{"compound": "CsCl-type lithium auride", "space_group": "Pm-3m, No. 221", "method": "SevenNet-0 (machine-learned potential)", "cell volume per atom [Å³/atom]": 15}
{"compound": "NbTaO5", "space_group": "P21/m, No. 11", "system": "uniaxial [010] strain of -3.6%", "method": "PET-OMat-S (machine-learned potential)", "cell volume per atom [Å³/atom]": 14}
{"compound": "MgZn5P", "space_group": "P4/mmm", "method": "GGA-PBEsol", "cell volume per atom [Å³/atom]": 16}
{"compound": "lead(IV) fluoride", "space_group": "I4/mmm, No. 139", "system": "at a pressure of 2 GPa", "observed": "PbF4 (I4/mmm) at ambient pressure: volume 14.48 Å³/atom (diffraction)", "method": "r2SCAN+D3(BJ)", "cell volume per atom [Å³/atom]": 14}
{"compound": "AsTe", "space_group": "Fm-3m, No. 225", "system": "uniaxial [111] strain of +1.6%", "method": "GGA-PBEsol", "cell volume per atom [Å³/atom]": 25}
{"compound": "YBa2Cu3O7", "space_group": "Pmmm", "system": "-0.5% biaxial strain in the (001) plane", "observed": "unstrained YBa2Cu3O7 (Pmmm): volume 13.24 Å³/atom (diffraction)", "method": "GGA-PBEsol", "cell volume per atom [Å³/atom]": 13}
{"compound": "Sn2Ni3Sb2", "space_group": "Cm, No. 8", "system": "(001) in-plane biaxial strain of +1%", "method": "LDA", "cell volume per atom [Å³/atom]": 18}
{"compound": "InAlN2", "space_group": "P3m1", "system": "+2% uniaxial strain along [0001]", "method": "PET-OMat-S (machine-learned potential)", "cell volume per atom [Å³/atom]": 13}